Calculated properties

[HISS+SOC] GeSb2Se4 (space group R-3m), at 1.5 GPa: theoretical band gap = 0.24 eV
[PBEsol+DMFT] Cr3Si-type Mo3Sn, +0.8% biaxial strain in the (110) plane: largest lasting moment of a d shell in the paramagnet = 0.102 μB, largest instantaneous moment of a d shell = 1.770 μB, mass enhancement of the quasiparticles = 1.122
[MACE-MPA-0 (machine-learned potential)] CaNiC2 (space group Amm2): shear modulus (Hill average) = 57.92 GPa, Young's modulus (Hill average) = 147.6 GPa, Poisson's ratio (Hill average) = 0.274, longitudinal speed of sound in a polycrystal = 6.892 km/s, transverse speed of sound in a polycrystal = 3.846 km/s, elastic Debye temperature = 542.0 K
[PET-OMat-S (machine-learned potential)] Mg3ZnCd (space group Imm2), at 2 GPa: lowest optical phonon at the zone centre (negative if imaginary) = 27.68 cm⁻¹
[PBEsol] LiAg2SbS4 (space group I-4) (remark: doubtful): static permittivity = 11.4
[PBEsol] Fr4CuBr3 (space group Cmmm): lowest optical phonon at the zone centre (negative if imaginary) = 18.11 cm⁻¹, mean electronic relative permittivity = 3.263, long-wavelength refractive index (mean over directions) = 1.806
[DD-PBE0] PbTiTeO6 (space group P312): theoretical smallest direct gap = 3.179 eV
[BEEF-vdW] Mg3NiSc4 (space group Im-3m) (remark: doubtful: the cell and its end members may not have kept one structure): energy of mixing from MgSc and NiSc in the Pm-3m structure = 93.30 meV/atom
[r²SCAN] YRhIn2 (space group Cmcm), +1.6% biaxial strain in the (100) plane, other dimensions held (remark: without LO-TO splitting): top optical phonon = 169 cm-1
[PBEsol] FeNi5 (space group P4/mmm): elastic constant C13 = 177.9 GPa, elastic constant C33 = 324.7 GPa, elastic constant C44 = 147.2 GPa, largest spin moment on one atom = 2.541 μB, Poisson's ratio (Hill average) = 0.294, longitudinal speed of sound in a polycrystal = 6.285 km/s
[PET-MAD-S 1.6 (machine-learned potential)] chalcopyrite silver gallium sulfide, +0.75% uniaxial strain along [001]: volume = 21.6 Å³/atom; vs observed: unstrained AgGaS2 (I-42d): volume 21.30 Å³/atom (diffraction)
[PET-OMat-S (machine-learned potential)] EuPtSn2Si (space group I4mm): lowest optical phonon at the zone centre (negative if imaginary) = 59.32 cm⁻¹
[PBEsol+DMFT] PdGeS4 (space group P2/m): largest lasting moment of a d shell in the paramagnet = 0.000 μB, largest instantaneous moment of a d shell = 0.994 μB
[MACE-MPA-0 (machine-learned potential)] MgAuPdZn (space group F-43m): energy of formation = -0.54 eV/atom
[HSE06] In3NPAs (space group P3m1), at 1 GPa: theoretical band gap = 0.00 eV
[PBEsol] SrGeSO6 (space group P312) (remark: without LO-TO splitting): top optical phonon = 777 cm-1
[PET-OMat-S (machine-learned potential)] cubic antiperovskite Ca3GeO, +0.75% uniaxial strain along [001] (remark: without LO-TO splitting): top optical phonon = 327 cm-1
[r²SCAN] SrAuSi (space group P-6m2): density of states within about 0.2 eV of the Fermi level = 0.494 states/eV per atom, mean Fermi velocity = 5.987 10⁵ m/s, Drude plasma energy (mean over directions) = 5.001 eV, Drude plasma energy (in the basal plane) = 5.862 eV, Drude plasma energy (along c) = 2.509 eV, resistivity times mean free path, ρλ (mean over directions) = 15.24 10⁻¹⁶ Ω m²
[PBEsol] TiPdZn2 (space group F-43m): phonon-limited resistivity at 300 K = 50.4 μΩ cm
[PET-OMat-S (machine-learned potential)] YZn4Ag (space group F-43m) (remark: doubtful: the cell is unstable against strain in DFT): elastic constant C11 = 40.61 GPa, elastic constant C12 = 80.08 GPa, elastic constant C44 = 8.57 GPa
[r²SCAN] YP2 (space group P6/mmm) (remark: without LO-TO splitting): top optical phonon = 200 cm-1
[PBEsol] Mg3Zr (space group P4/mmm): theoretical band gap = 0.00 eV
[PBEsol] cubic lanthanum ferrite (space group Pm-3m) (remark: doubtful; without LO-TO splitting): top optical phonon = 635 cm-1; vs observed: LaFeO3 (Pnma): highest zone-centre phonon 642 cm⁻¹ (at 80 K, by Raman scattering, on a powder)
[SevenNet-l3i5+D3(BJ) (machine-learned potential)] Cu2InAlSe4 (space group I-4), -0.75% biaxial strain in the (001) plane (remark: without LO-TO splitting): top optical phonon = 348 cm-1
[HSE12s] RbKSe (space group Pnma): hole mass (harmonic mean over directions) = 1.578 m_e, shear modulus (Hill average) = 8.96 GPa, Young's modulus (Hill average) = 22.94 GPa, highest zone-centre vibration of the computed cell = 145.1 cm⁻¹, Poisson's ratio (Hill average) = 0.280, longitudinal speed of sound in a polycrystal = 3.079 km/s
[PET-MAD-S 1.6 (machine-learned potential)] Tl2CdZnF6 (space group Fm-3m), on the lattice of Cs2CdZnF6 (remark: without LO-TO splitting): top optical phonon = 454 cm-1
[r2SCAN+D3(BJ)-ATM] Rb2SnBrI3 (space group Immm) (remark: doubtful): mean electronic relative permittivity = 5.185, long-wavelength refractive index (mean over directions) = 2.277
[r2SCAN+SOC] In2Ga3BN6 (space group Pmm2): energy of formation = -0.29 eV/atom
[r²SCAN] Ag2ZnSiS4 (space group I-42m) (remark: doubtful): lattice thermal conductivity along the c axis at 300 K = 0.660 W/(m K)
[PBEsol] LaLuS2 (space group R-3m): lowest optical phonon at the zone centre (negative if imaginary) = 99.33 cm⁻¹, resistivity from phonons at 300 K (in the basal plane) = 14.38 μΩ cm, resistivity from phonons at 300 K (along c) = 15.08 μΩ cm, electron-phonon coupling constant λ = 0.327, electrons' mean free path at 300 K = 9.355 nm
[HSE06] AsAlNP (space group P222_1): theoretical band gap = 0.00 eV
[HSE06] Mo4N3 (space group I4/mmm), on the lattice of Nb4N3: density of states within about 0.2 eV of the Fermi level = 0.779 states/eV per atom